With hybrid DFT (HSE06), we obtain for a neutral Ga vacancy defect (VGa) (site 2 of 3) in Ga2AlN3 (P-4m2) (cell size N_atoms = 48) a calculated widest band gap in the vicinity of the Fermi level of 1.582 eV, a calculated HOMO-LUMO energy gap ΔEHL of 0.000 eV, a total spin magnetic moment of the cell of 1 μB and a maximum local spin moment of 0.213 μB. When Ga2AlN3 (alloy, P63mc) is measured, the band gap is 4.09 eV (film, photoluminescence peak).
Calculations on In4Al4P5Sb3 (Pm) with hybrid DFT (HSE06) yield a calculated widest band gap in the vicinity of the Fermi level of 0.852 eV and a calculated HOMO-LUMO energy gap ΔEHL of 0.852 eV.
With r2SCAN+rVV10, we obtain for I replacing S (IS) in WSSe (P-6m2) (1-in-8 replacement) a calculated widest band gap in the vicinity of the Fermi level of 0.580 eV and a calculated HOMO-LUMO energy gap ΔEHL of 0.000 eV. Experiment gives WSSe (P3m1) an optical gap of 1.9 eV (film, 1 layer, 0 K, photoluminescence).
With hybrid DFT (HSE06), we obtain for Ag replacing Si (AgSi) in C-type Lu2Si2O7 (1-in-6 replacement) a calculated widest band gap in the vicinity of the Fermi level of 3.321 eV, a calculated HOMO-LUMO energy gap ΔEHL of 1.987 eV, a total spin magnetic moment of the cell of 1 μB and a maximum local spin moment of 0.752 μB. Experiment gives undoped Lu2Si2O7 (C2/m) an optical gap of 7.15 eV (10 K, exciton peak in synchrotron VUV luminescence excitation).